Calculated properties

Calculations on InAl3PSb3 (Pmm2) with SOGGA11 yield a formation energy of -0.22 eV per atom. Calculations on La5CoSn (P4/mmm) (-1.2% biaxial strain parallel to (001)) with DFT-LDA yield a volume of 26.8 Å³ per atom. Calculations on NaBaAgHfS4 (I-4) with DFT (PBEsol) yield an elastic constant C44 of 8.40 GPa, a shear modulus (Hill average) of 12.26 GPa, a Young's modulus (Hill average) of 33.71 GPa, a Poisson's ratio (Hill average) of 0.375, a longitudinal speed of sound in a polycrystal of 3.570 km/s and a transverse speed of sound in a polycrystal of 1.597 km/s. With PET-OMat-S+D3(BJ) (machine-learned potential), we obtain for LiH3N3C3Se3Cl (R3m) (under 4 GPa pressure) a volume of 15.1 Å³ per atom. With DFT (PBEsol), we obtain for Fe3GaTl2 (P4/mmm) an elastic Debye temperature of 209.5 K. Calculations on TiPt2Se3Te3 (P31m) (+2.4% biaxial strain parallel to (0001)) with HSE06+D3(BJ) yield a density of states within about 0.2 eV of the Fermi level of 0.087 states/eV per atom. Calculations on RhSn2 (Fm-3m) with DFT (PBEsol) yield a volume of 21.0 Å³ per atom. Measurements on RhSn2 (I4/mcm) find a volume of 19.25 Å³/atom (diffraction). Calculations on RuCoCuAl (P4mm) (+1.5% [001]/[110] shear strain) with HSE06 hybrid DFT (remark: doubtful: the cells may be in different spin or electronic states, so their differences needn't come from the stated change) yield a magnetic moment of 0.63 μB per atom. With DFT (PBEsol), we obtain for Mg2ScTiIr2Zn2 (P-4m2) a density of states within about 0.2 eV of the Fermi level of 0.638 states/eV per atom, a shear modulus (Hill average) of 47.79 GPa, a Young's modulus (Hill average) of 127.5 GPa, an elastic constant C11 of 212.7 GPa, an elastic constant C12 of 59.32 GPa and an elastic constant C13 of 113.0 GPa. With r2SCAN meta-GGA, we obtain for Sc8Pt4Cu2ZnCd (P2/m) a lattice constant a of 8.072 Å, a lattice constant b of 4.670 Å, a lattice constant c of 8.083 Å, a density of 8.344 g/cm³, a mean distance to the nearest neighbour of 2.806 Å and a β of the conventional cell of 109.3 °. With HSE06 hybrid DFT, we obtain for GdSn3 (P4/mmm) (-0.5% [110] uniaxial strain) a magnetic moment of 0.00 μB per atom. With MS2, we obtain for double perovskite Ba2MnMoO6 a largest spin moment on one atom of 4.431 μB. Experimentally, Ba2MnMoO6 (Fm-3m) has an ordered moment of 4.04 μB (cubic rock-salt-ordered double perovskite, powder, for Mn, neutron diffraction). Calculations on V6ON5 (I4/mmm) with PBEsol+SOC yield a density of states within about 0.4 eV of the Fermi level of 0.751 states/eV per atom. With HSE06+D3(BJ), we obtain for TaWS2Se2 (R3m) a density of states within about 0.2 eV of the Fermi level of 0.278 states/eV per atom. Calculations on Co5Ni2Si2Ge2 (P3m1) with r2SCAN meta-GGA yield a volume of 11.7 Å³ per atom. With PET-OMat-S (machine-learned potential), we obtain for Ni2Cu4Al9 (P-3m1) a formation energy of -0.35 eV per atom. Calculations on HgZn5S5Se (P3m1) (-2.4% [0001] uniaxial strain) with PET-MAD-S 1.6 (machine-learned potential) yield a volume of 20.9 Å³ per atom. Calculations on Ta2W3Ti2 (R-3m) with OFR2 yield a density of states within about 0.2 eV of the Fermi level of 1.185 states/eV per atom. Calculations on IrSn (R-3m) with r2SCAN meta-GGA yield a density of states within about 0.2 eV of the Fermi level of 0.544 states/eV per atom, a mean Fermi velocity of 5.704 10⁵ m/s, a shear modulus (Hill average) of 43.47 GPa, a Young's modulus (Hill average) of 120.3 GPa, an energy relative to the P63/mmc structure of 369.7 meV/atom and a Poisson's ratio (Hill average) of 0.384. With r²SCAN+D3(BJ), we obtain for CuBi (Pmma) (+2% biaxial strain parallel to (001)) an energy relative to the unstrained cell of 7.952 meV/atom and a mean in-plane stress, positive in tension of 3.034 GPa. With DFT (PBEsol), we obtain for LaPtGe2 (Cmcm) (+1.2% [010] uniaxial strain) a volume of 20.7 Å³ per atom. With r2SCAN meta-GGA, we obtain for Fe2NiSn3 (Cmmm) a volume of 18.1 Å³ per atom. With HSE06+D3(BJ), we obtain for TiBrI2 (Ama2) (remark: doubtful: it includes the strain energy of another functional's geometry) a formation energy of -1.38 eV per atom. With DFT (PBEsol), we obtain for Cs2CuNiCl6 (P-3m1) (with the lattice vectors of Rb2CuNiCl6) a density of states within about 0.2 eV of the Fermi level of 0.769 states/eV per atom, a spin polarisation near the Fermi level of -17.92 % and a largest spin moment on one atom of 1.299 μB.